PET-OMat-S (machine-learned potential) run on In₄N₂PSb (Cm), biaxially strained by -1% in the (001) plane finished: volume = 22.7 Å³ per atom
PBE run on Sc5In3N8 (Pmm2), +2.4% uniaxial strain along [010] finished: volume = 12.2 Å³ per atom
r2SCAN run on delafossite ScAgO2 (R-3m) finished: volume = 13.9 Å³ per atom
vdW-DF-cx run on rhombohedral LaGaO3 (R-3c), started as R3c finished: volume = 11.9 Å³ per atom [expt.: volume 11.91 Å³/atom (diffraction)]
MACE-MPA-0 (machine-learned potential) run on La3YN (Pm-3m) finished: volume = 28.6 Å³ per atom
r2SCAN run on fluorite-type SnO₂ finished: volume = 10.9 Å³ per atom [expt.: SnO2 (P42/mnm): volume 11.92 Å³/atom (diffraction)]
PBE run on IrNi2Cu2Al5 (Cm), -2% biaxial strain in the (001) plane finished: volume = 13.6 Å³ per atom
PET-OMAD-S (machine-learned potential) run on TiNbMoSi₆ (P2) finished: volume = 13.8 Å³ per atom
rev-vdW-DF2 run on rock-salt ScN finished: volume = 11.4 Å³ per atom [expt.: volume 10.94 Å³/atom (diffraction)]
PBEsol run on CsIF₂ (R3̄m) finished: volume = 26.3 Å³ per atom
rev-vdW-DF2 run on HfSe2 (Pa-3) finished: volume = 23.9 Å³ per atom
rigid-ion Morse (force field) run on MgZnSiO₄ (Imma), +1.2% uniaxial strain parallel to [010] finished: volume = 9.6 Å³ per atom
vdW-DF2 run on IrO₂ (P4₂/mnm) finished: volume = 11.6 Å³ per atom [expt.: volume 10.68 Å³/atom (diffraction)]
PET-OMat-S (machine-learned potential) run on hexagonal InGaO₃ (P6₃/mmc), biaxially strained by -4.5% in the (112̄0) plane finished: volume = 11.5 Å³ per atom [expt.: unstrained InGaO3 (P63/mmc): volume 11.42 Å³/atom (diffraction)]
PBE+U run on VNb2O7 (Cm) finished: volume = 13.9 Å³ per atom
PET-OMat-S+D3(BJ) (machine-learned potential) run on In₄Ga₂P₃As₃ (Cm), biaxially strained by +1.5% in the (001) plane finished: volume = 25.6 Å³ per atom
PBE run on 4H-SiC, biaxially strained by +2.4% in the (0001) plane finished: volume = 11.0 Å³ per atom [expt.: unstrained SiC (R3m): volume 10.33 Å³/atom (diffraction)]
GFN1-xTB (tight binding) run on Si₂GeSn (P3m1), +1.6% uniaxial strain parallel to [112̄0] finished: volume = 25.1 Å³ per atom
PBE run on CuAl2CGe (P3m1) finished: volume = 15.0 Å³ per atom
PBE run on Ga₄BAs₅ (R3m) finished: volume = 21.8 Å³ per atom
CHGNet 0.3.0 (machine-learned potential) run on Sr₂RuO₂S₂ (I4/mmm) finished: volume = 18.1 Å³ per atom
PBEsol run on HfWO5 (Pm), -1% biaxial strain in the (010) plane finished: volume = 13.3 Å³ per atom
PBE run on Ga₃Al₃N₅As (Cm), biaxially strained by -1% in the (001) plane finished: volume = 12.7 Å³ per atom
PBEsol run on TaNbCN (R3m), biaxially strained by +2% in the (101̄0) plane finished: volume = 11.1 Å³ per atom
PBEsol+D3 run on Al₆N₅P (Cm) finished: volume = 11.7 Å³ per atom
PBEsol run on Ni₂Ga (P6₃/mmc) finished: volume = 11.4 Å³ per atom
PET-MAD-S 1.6 (machine-learned potential) run on Sc₂GaN₃ (C2/m), -1% uniaxial strain parallel to [100] finished: volume = 10.7 Å³ per atom
PBEsol run on PbZnS₂ (Cm) finished: volume = 24.1 Å³ per atom
PBE run on Zn₂SnGeO₆ (R3) finished: volume = 10.8 Å³ per atom
GFN1-xTB (tight binding) run on GaAl₄P₅ (Cm), biaxially strained by -2% in the (001) plane finished: volume = 21.1 Å³ per atom
PBE+D3(BJ) run on WReSe₄ (P6̄m2) finished: volume = 19.5 Å³ per atom
vdW-DF-cx run on Re₄S₅Te₃ (Pm) finished: volume = 20.2 Å³ per atom